{"formula": "PrTiGe", "sg": "#129", "case": "+0.8% (100) biaxial strain", "xc": "PBEsol", "volume [Å³ per atom]": 21.1, "observed": "unstrained PrTiGe (P4/nmm): volume 22.24 Å³/atom (diffraction)"}
{"formula": "Li₉NTe₃", "sg": "#221", "xc": "HLE16", "mean electron effective mass [electron masses]": 0.43}
{"formula": "BaCdIn", "sg": "C2/m", "xc": "r²SCAN", "density of states within about 0.2 eV of the Fermi level [states/eV per atom]": 0.639}
{"formula": "Mo₂Co₂Al", "sg": "#71", "xc": "HSE06", "lowest optical phonon at the zone centre (negative if imaginary) [cm⁻¹]": 60.93}
{"formula": "NiTi", "sg": "#147", "case": "-0.5% axial strain in the [0001] direction", "xc": "HSE06", "remark": "doubtful: the cell may not be fully relaxed", "volume [Å³ per atom]": 13.3, "observed": "unstrained NiTi (P-3): volume 13.66 Å³/atom (diffraction)"}
{"formula": "Pd₆AuCu₂Sn₃", "sg": "#47", "case": "-2.25% (010) biaxial strain", "xc": "r²SCAN", "density of states within about 0.4 eV of the Fermi level [states/eV per atom]": 0.433, "energy relative to the unstrained cell [meV/atom]": 8.046, "mean in-plane stress, positive in tension [GPa]": -3.874}
{"formula": "Cd₃HgSe₄", "sg": "#6", "case": "biaxially strained by -3.6% in the (100) plane, cell otherwise fixed", "xc": "PET-MAD-S 1.6 (machine-learned potential)", "energy relative to the unstrained cell [meV/atom]": 27.28, "mean in-plane stress, positive in tension [GPa]": -4.473}
{"formula": "Y2RuNiGe4", "sg": "Amm2", "xc": "SevenNet-0 (machine-learned potential)", "remark": "without LO-TO splitting", "highest zone-center phonon frequency [cm⁻¹]": 288}
{"formula": "LaPtGa₂", "sg": "#65", "xc": "LDA (VWN)", "density of states within about 0.2 eV of the Fermi level [states/eV per atom]": 0.576}
{"formula": "TiVCr₂N₄", "sg": "#47", "xc": "PBEsol", "remark": "doubtful", "reflectance at 589 nm [%]": 55.54, "refractive index at 589 nm": 2.208, "extinction coefficient at 589 nm": 3.094, "refractive index at 193 nm": 2.294, "extinction coefficient at 193 nm": 1.946}
{"formula": "Hf₂MnRh", "sg": "#123", "xc": "PET-OMat-S (machine-learned potential)", "formation energy [eV per atom]": -0.61}
{"formula": "SbTeSe₃", "sg": "#11", "xc": "r2SCAN+D4", "remark": "doubtful: it includes the strain energy of another functional's geometry", "formation energy [eV per atom]": -0.04}
{"formula": "Ni2Pd4Cu3Sn3", "sg": "P3m1", "case": "at 2 GPa", "xc": "PBEsol", "density of states within about 0.4 eV of the Fermi level [states/eV per atom]": 0.474}
{"formula": "carbon disulphide", "sg": "#64", "case": "+1.5% (010) biaxial strain", "xc": "DSH", "calculated smallest direct gap [eV]": 6.059}
{"formula": "Mn₂Ni₂PdCu", "sg": "#139", "case": "ordered, space group I4/mmm, 67% unlike pairs", "xc": "v2-sregTM", "density of states within about 0.4 eV of the Fermi level [states/eV per atom]": 0.488, "spin polarisation near the Fermi level [%]": -22.17, "largest spin moment on one atom [μB]": 3.670}
{"formula": "Ga₄NP₃", "sg": "#156", "case": "uniaxial ε_[11̄00] = +2%, ε⊥ = 0", "xc": "r²SCAN", "energy relative to the unstrained cell [meV/atom]": 3.384, "uniaxial stress, positive in tension [GPa]": 3.063}
{"formula": "RbCl₂", "sg": "#139", "case": "-1.5% (110) biaxial strain", "xc": "PBEsol", "hole mass (harmonic mean over directions) [m_e]": 1.103, "energy relative to the unstrained cell [meV/atom]": 1.313, "mean in-plane stress, positive in tension [GPa]": -0.430}
{"formula": "C24H16S2", "sg": "P21", "case": "at 1 GPa", "xc": "rVV10", "longest distance from S to its first shell of neighbours [Å]": 1.775, "change in volume [%]": -5.682}
{"formula": "C₅H₅N₃Te", "sg": "#2", "xc": "r2SCAN+rVV10", "volume [Å³ per atom]": 12.0}
{"formula": "oxygen difluoride", "sg": "#136", "xc": "HSE06+D3(BJ)", "calculated smallest direct gap [eV]": 3.223}
{"formula": "Ag₂HgSiSe₃Te", "sg": "#8", "xc": "LDA", "calculated band gap [eV]": 0.00}
{"formula": "Ce₃FeIn", "sg": "#221", "xc": "r²SCAN", "remark": "without LO-TO splitting", "highest zone-center phonon frequency [cm⁻¹]": 118}
{"formula": "Ir8Pt", "sg": "I4/mmm", "xc": "HSE06", "calculated band gap [eV]": 0.00}
{"formula": "CaZn₂O₃", "sg": "#156", "case": "pressurized to 3 GPa", "xc": "PET-OMat-S (machine-learned potential)", "volume [Å³ per atom]": 13.7}